compound, space group, system, method, remark, result, expt.
A15 trivanadium silicide, -, +0.5% uniaxial strain along [110], CHGNet 0.3.0 (machine-learned potential), -, volume 13 Å³ per atom, unstrained V3Si (Pm-3n): volume = 13.15 Å³/atom (diffraction)
copper(I) gallium oxide, C2, I-4 order, r²SCAN-L, doubtful: it includes the strain energy of another functional's geometry, energy relative to the I-42d order -8.283 meV/atom, -
Pt4NiCu3, P4/mmm, +1.5% uniaxial strain along [100], DFT-r2SCAN, -, volume 13 Å³ per atom, -
Rb2CaMgSb2, P-4m2, -, optB88-vdW, -, electron effective mass 0.15 electron masses, -
lanthanum orthochromite, Imma, -, DFT-r2SCAN, -, formation energy -3.2 eV per atom, "LaCrO3 (Pnma): formation enthalpy = -1536 kJ/mol (298.15 K, from solid-state cell emf measured at 875-1175 K)"
NpCuSbO, P4/nmm, -, WC, -, density of states within about 0.2 eV of the Fermi level 1.527 states/eV per atom; spin polarisation near the Fermi level 86.93 %; largest spin moment on one atom 3.186 μB, -
Ti6MoCu, Pmmm, -, MACE-MPA-0 (machine-learned potential), -, volume 16 Å³ per atom, -
In2Au4BiSb, Amm2, "+1.6% uniaxial strain along [010], other dimensions held", vdW-DF, -, density of states within about 0.4 eV of the Fermi level 0.393 states/eV per atom, -
SnSi5N8, F-43m, -, DFT-PBEsol, -, bulk modulus 275 GPa, -
Fe6AlSn, P4/mmm, -, OFR2, -, magnetic moment 1.6 μB per atom, -
Mo2STe3, Pm, -, rev-vdW-DF2, -, density of states within about 0.2 eV of the Fermi level 0.361 states/eV per atom, -
V2Sb, I4/mmm, -, rSCAN, -, density of states within about 0.2 eV of the Fermi level 0.947 states/eV per atom; mean Fermi velocity 3.353 10⁵ m/s, -
Ag2CdSiS3Te, Cm, "+2.4% biaxial strain in the (001) plane, other dimensions held", HLE17, -, calculated band gap 1.3 eV, -
Ge6SSe4Te, P3m1, -, sX-LDA, -, calculated band gap 0.4 eV, -
Ge4SSeTe2, I-42m, -, DFT-PBEsol, -, calculated band gap 0.0 eV, -
BaScTi2O6, P4/mmm, -, DFT-r2SCAN, -, formation energy -3.3 eV per atom, -
Ti2VW3, P4/mmm, -, PBEsol+DMFT, -, calculated band gap 0.0 eV, -
Ca2LaPt2PdPb3, Amm2, -, DFT (LDA), -, calculated band gap 0.0 eV, -
NbPt3, I4/mmm, -, MACE-MPA-0 (machine-learned potential), -, volume 16 Å³ per atom, NbPt3 (P21/m): volume = 15.35 Å³/atom (diffraction)
CaNi2Sb2, C2/m, -, DFT-r2SCAN, -, volume 20 Å³ per atom, -
UCu2P2O10, C2/m, +1% biaxial strain in the (010) plane, SevenNet-0 (machine-learned potential), -, volume 14 Å³ per atom, -
Mo3ReS6Te2, Cm, at 6 GPa, r²SCAN+D3(BJ), -, density of states within about 0.4 eV of the Fermi level 0.235 states/eV per atom, -
Pt2PdFe9, P4/mmm, -1.5% uniaxial strain along [001], DFT-PBEsol, -, magnetic moment 2.1 μB per atom, -
chalcopyrite cadmium germanium diarsenide, -, -, DFT-HSE06, -, calculated band gap 0.5 eV, band gap = 0.57 eV